Computed values

Crystal & Symmetry & Method & Atomic volume [A^3/atom] & lab value \\
\hline
TaMn₂ Laves phase & - & r²SCANh & 15 & volume 13.26 Å³/atom (diffraction) \\
dolerophanite (Cu₂O(SO₄)) & - & BLYP & 13 & volume 11.94 Å³/atom (diffraction) \\
Co4Nb2O9 & P-3c1 & r²SCAN+D4 & 11 & volume 10.96 Å³/atom (diffraction) \\
Tl4Nb2S11 & P-1 & r²SCAN+rVV10 & 25 & volume 25.44 Å³/atom (diffraction) \\